{"formula": "L12 FePt3", "sg": "Pm-3m, cubic", "experiment": "ordered moment = 3.3 μB (Cu3Au type, for Fe, 0 K, saturation moment); Fe0.25Pt0.75 (alloy, Fm-3m): saturation moment per atom = 0.94 μB (4.2 K, magnetization)", "xc": "r²SCAN", "maximum local magnetic moment [Bohr magnetons]": 3.61, "magnetization [T]": 0.00, "absolute spin polarisation at the Fermi level [%]": 0.00, "energy by which FM order is favored over the best competing order [meV per magnetic atom]": -36}
{"formula": "La3B3N", "sg": "C2/m, monoclinic", "xc": "r²SCAN", "remark": "the magnetic order is undecided", "maximum local magnetic moment [Bohr magnetons]": 0.06, "magnetization [T]": 0.04, "absolute spin polarisation at the Fermi level [%]": 30}
{"formula": "LiCa7Mg16F48", "sg": "P2, monoclinic", "xc": "r²SCAN0", "remark": "the magnetic order is undecided", "maximum local magnetic moment [Bohr magnetons]": 0.49, "magnetization [T]": 0.01}
{"formula": "MgIr2O6", "sg": "P42/mnm", "xc": "r²SCAN", "maximum local magnetic moment [Bohr magnetons]": 0.38, "magnetization [T]": 0.00, "absolute spin polarisation at the Fermi level [%]": 0.00, "energy by which FM order is favored over the best competing order [meV per magnetic atom]": -11}
{"formula": "Sc3TaC3", "sg": "I4132", "xc": "r²SCAN+rVV10", "maximum local magnetic moment [Bohr magnetons]": 0.03, "magnetization [T]": 0.05, "absolute spin polarisation at the Fermi level [%]": 16}
{"formula": "GdMgZn2N16H32Cl8", "sg": "P2/m", "xc": "r²SCAN+rVV10", "maximum local magnetic moment [Bohr magnetons]": 7.22, "magnetization [T]": 0.00, "energy by which FM order is favored over the best competing order [meV per magnetic atom]": -4}
{"formula": "K6Cu3MnTa2Se4S8", "sg": "Fddd, orthorhombic", "xc": "r²SCAN", "remark": "the magnetic order is undecided", "maximum local magnetic moment [Bohr magnetons]": 2.45, "magnetization [T]": 0.04, "energy by which FM order is favored over the best competing order [meV per magnetic atom]": 0.0}
{"formula": "Mn4GaAlC2", "sg": "P-6m2, hexagonal", "xc": "r²SCAN", "maximum local magnetic moment [Bohr magnetons]": 2.41, "magnetization [T]": 0.00, "absolute spin polarisation at the Fermi level [%]": 0.00, "energy by which FM order is favored over the best competing order [meV per magnetic atom]": -26}
{"formula": "ThMnCu4", "sg": "F-43m, cubic", "xc": "r²SCAN", "maximum local magnetic moment [Bohr magnetons]": 4.14, "magnetization [T]": 0.00, "absolute spin polarisation at the Fermi level [%]": 0.00, "energy by which FM order is favored over the best competing order [meV per magnetic atom]": -8.6}
{"formula": "FeHf(BO3)2", "sg": "P-1, triclinic", "xc": "r²SCAN+U", "remark": "the magnetic order is undecided", "maximum local magnetic moment [Bohr magnetons]": 3.52, "magnetization [T]": 0.00, "energy by which FM order is favored over the best competing order [meV per magnetic atom]": 0.0}
{"formula": "Ni15AlO16", "sg": "P4/mmm, tetragonal", "xc": "r²SCAN+U", "maximum local magnetic moment [Bohr magnetons]": 1.67}
{"formula": "Cs6SnO", "sg": "C2/m", "xc": "r²SCAN+rVV10", "maximum local magnetic moment [Bohr magnetons]": 0.50, "magnetization [T]": 0.00, "absolute spin polarisation at the Fermi level [%]": 0.00, "energy by which FM order is favored over the best competing order [meV per magnetic atom]": -28}
{"formula": "Ba4Sr5Mn8TiO27", "sg": "R3m, rhombohedral", "xc": "r²SCAN", "maximum local magnetic moment [Bohr magnetons]": 2.40, "magnetization [T]": 0.00, "energy by which FM order is favored over the best competing order [meV per magnetic atom]": -124}
{"formula": "CuMoO4", "sg": "C2/m", "xc": "r²SCAN+U+rVV10", "maximum local magnetic moment [Bohr magnetons]": 0.69, "magnetization [T]": 0.00, "energy by which FM order is favored over the best competing order [meV per magnetic atom]": -49}
{"formula": "CaMn2O4", "sg": "P-6", "experiment": "CaMn2O4 (orthorhombic, Pbcm): ordered moment = 3.6 μB (for Mn, 4.2 K)", "xc": "r²SCAN+U", "maximum local magnetic moment [Bohr magnetons]": 3.36, "magnetization [T]": 0.00, "energy by which FM order is favored over the best competing order [meV per magnetic atom]": -37}
{"formula": "KNdCuWO6", "sg": "P21, monoclinic", "xc": "HSE06", "remark": "4f moments left out", "maximum local magnetic moment [Bohr magnetons]": 0.76, "magnetization [T]": 0.00, "energy by which FM order is favored over the best competing order [meV per magnetic atom]": -5}
{"formula": "Mn2FeGe", "sg": "F-43m", "xc": "r²SCAN", "maximum local magnetic moment [Bohr magnetons]": 3.26, "magnetization [T]": 0.00, "absolute spin polarisation at the Fermi level [%]": 0.00, "energy by which FM order is favored over the best competing order [meV per magnetic atom]": -149}
{"formula": "GdAlTi15Ge15O48", "sg": "R3, rhombohedral", "xc": "r²SCAN+U+rVV10", "remark": "the magnetic order is undecided", "maximum local magnetic moment [Bohr magnetons]": 6.84, "magnetization [T]": 0.08, "energy by which FM order is favored over the best competing order [meV per magnetic atom]": 0.0}
{"formula": "CaTi3VSiN3", "sg": "Cmcm, orthorhombic", "xc": "r²SCAN", "maximum local magnetic moment [Bohr magnetons]": 1.36, "magnetization [T]": 0.00, "absolute spin polarisation at the Fermi level [%]": 0.00, "energy by which FM order is favored over the best competing order [meV per magnetic atom]": -109}
{"formula": "HgMnTeO6", "sg": "P-31c, trigonal", "xc": "r²SCAN", "maximum local magnetic moment [Bohr magnetons]": 2.48, "magnetization [T]": 0.00, "energy by which FM order is favored over the best competing order [meV per magnetic atom]": -3}
{"formula": "Mn8Co13Sb8", "sg": "I-4m2, tetragonal", "xc": "r²SCAN", "maximum local magnetic moment [Bohr magnetons]": 3.58, "magnetization [T]": 1.13, "absolute spin polarisation at the Fermi level [%]": 34, "energy by which FM order is favored over the best competing order [meV per magnetic atom]": 115}
{"formula": "ScV2N", "sg": "P4/nmm", "xc": "r²SCAN", "maximum local magnetic moment [Bohr magnetons]": 1.22, "magnetization [T]": 0.00, "absolute spin polarisation at the Fermi level [%]": 0.00}
{"formula": "ZrNi5", "sg": "P63mc, hexagonal", "xc": "r²SCAN", "maximum local magnetic moment [Bohr magnetons]": 0.59, "magnetization [T]": 0.32, "absolute spin polarisation at the Fermi level [%]": 39, "energy by which FM order is favored over the best competing order [meV per magnetic atom]": 16}
{"formula": "Cd31CmSbTe23S8", "sg": "Cm, monoclinic", "xc": "r²SCAN+rVV10", "remark": "the magnetic order is undecided", "maximum local magnetic moment [Bohr magnetons]": 6.70, "magnetization [T]": 0.04, "energy by which FM order is favored over the best competing order [meV per magnetic atom]": 0.0}